Calculated properties

MACE-MPA-0 (machine-learned potential) predicts that CsAuSe (Cmcm) has a heat of formation of -0.8 eV per atom.
PW91 gives PdNi₄ (R3̄m) (ferromagnetic) (remark: doubtful: it includes the strain energy of another functional's geometry) a heat of formation of 0.1 eV per atom.
DFT-LDA gives Sc₆C₅N (C2/m) a heat of formation of -0.6 eV per atom.
r2SCAN meta-GGA predicts that GaAl3S6 (Cm) has a heat of formation of -1.1 eV per atom.
PET-OMat-S (machine-learned potential) predicts that Sn₄S₅Se₂Te (Cm) has a heat of formation of -0.3 eV per atom.
rSCAN gives β-silicon nitride (P6₃/m) (relaxed from P63) (remark: doubtful: it includes the strain energy of another functional's geometry) a heat of formation of -1.3 eV per atom. As measured, it has a formation enthalpy of -1.226 eV/atom (powder, 298.15 K, fluorine combustion calorimetry).
PET-OMat-S+D3(BJ) (machine-learned potential) gives Cs₆ZnSnSe₆ (Cm) a heat of formation of -1.0 eV per atom.
GGA-PBEsol predicts that Sc₂V₂GeSi (P4mm) has a heat of formation of -0.7 eV per atom.
GGA-PBE predicts that Hf₉WCr₃As (P6₃/mmc) has a heat of formation of -0.2 eV per atom.
r2SCAN meta-GGA gives CaPbO₂ (Pmma) (remark: doubtful: it includes the strain energy of another functional's geometry) a heat of formation of -2.2 eV per atom.
GGA-PBE gives Co2PCl (P-4m2) a heat of formation of 0.0 eV per atom.
r2SCAN meta-GGA gives Al₄As₃ (R3̄m) (remark: doubtful: it includes the strain energy of another functional's geometry) a heat of formation of -0.2 eV per atom.
DFT-LDA predicts that Y₂Al₅N₇ (R3̄m) has a heat of formation of -1.6 eV per atom.
GGA-PBE gives CoRu (P4/mmm) a heat of formation of 0.2 eV per atom.
r²SCAN+D3(BJ) predicts that Mg₂CeCu₉ (P6₃/mmc) (remark: doubtful: it includes the strain energy of another functional's geometry) has a heat of formation of -0.1 eV per atom.
GGA-PBE predicts that In4O4TeSe (Cmmm) (remark: doubtful: it includes the strain energy of another functional's geometry) has a heat of formation of -0.8 eV per atom.
RPBE predicts that cubic BaSnO3 (Pm-3m) (remark: doubtful: it includes the strain energy of another functional's geometry) has a heat of formation of -1.9 eV per atom.
PBE+U gives CaFe₂Si₂O₈ (P3̄c1) a heat of formation of -2.7 eV per atom.
PET-OMat-S (machine-learned potential) predicts that Fe6PtPd (P4/mmm) has a heat of formation of 0.0 eV per atom.
LAK predicts that a nanosheet of gallium selenide (GaSe) has a heat of formation of -0.7 eV per atom.
GGA-PBEsol gives RhCu2Al (P4/mmm) a heat of formation of -0.4 eV per atom.
GGA-PBE gives VSi (F4̄3m) a heat of formation of 1.0 eV per atom.
PBE+U gives Na₂FeP₂O₇ (P4̄2₁m) a heat of formation of -2.5 eV per atom.
WC predicts that RbGeBrI2 (Cm) (remark: doubtful: it includes the strain energy of another functional's geometry) has a heat of formation of -1.0 eV per atom.